Calculated properties

r2SCAN run on GaAgC4P2N2 (Cmm2) finished: volume = 27 Å³ per atom
PBEsol run on Cu2BaS2 (I41/amd) finished: volume = 24 Å³ per atom [experiment: Cu2BaS2 (Pnma): volume = 19.51 Å³/atom (diffraction)]
LDA run on Cu2IrTi (P4/nmm) finished: volume = 13 Å³ per atom
HSE06 run on Ga3NPSb (P3m1), under 8 GPa finished: volume = 18 Å³ per atom
vdW-DF2 run on TaMg5O6 (C2/m) (remark: doubtful: a missing or small moment may come from starting with too little spin, or none) finished: volume = 11 Å³ per atom
rVV10 run on CuF2 (Cmce) finished: volume = 12 Å³ per atom [experiment: CuF2 (P21/c): volume = 11.45 Å³/atom (diffraction)]
PET-OMat-S (machine-learned potential) run on MgY2 (P4/mmm) finished: volume = 29 Å³ per atom
PBEsol run on W3Mo (P4/nmm) finished: volume = 16 Å³ per atom